First-principles data

## ZrS2 (space group R-3m), sheet, 2 layers
r2SCAN+D3(BJ)-ATM results
ionization potential (IP): 6.8 eV
expt.: ZrS2 (P-3m1): ionisation energy 6.9 eV (single crystal, (001) face, photoemission threshold)

## ordered Sc1.5Al0.5N (space group #194), substitutional C impurity at the N site, 1 in 16
HSE06 results
energy of substitution: 2.6 eV

## Zr4AlAs (space group #124), neutral interstitial N atom, 24-atom cell, from the pure elements
LDA results
remark: doubtful: it includes the strain energy of another functional's geometry
defect formation energy: -2.8 eV

## GaP (space group #136), (001) surface, 5.8 Å film
PBEsol+D3 results
calculated electronic band gap: 0.6 eV
expt.: bulk GaP (F-43m): band gap 2.26 eV (300 K)

## Ca2Pt4AuSn3 (space group #21), substitutional Zn impurity at the Sn site (5-fold site), 1 in 9
HISS results
electronic DOS in a window of about ±0.4 eV centered on the Fermi energy: 0.319 states/eV per atom

## Ta4C2N (space group R-3m), (11-20) surface, 6.2 Å film
BEEF-vdW results
electron work function: 4.0 eV

## Ca2Zn3 (space group #127), (100) surface, 14.1 Å film
r2SCAN results
remark: doubtful
electronic DOS in a window of about ±0.2 eV centered on the Fermi energy: 0.591 states/eV per atom

## Hf2Co2Au (space group #127), (100) surface, 6.9 Å film
HSE03 results
remark: doubtful
electronic DOS in a window of about ±0.2 eV centered on the Fermi energy: 0.841 states/eV per atom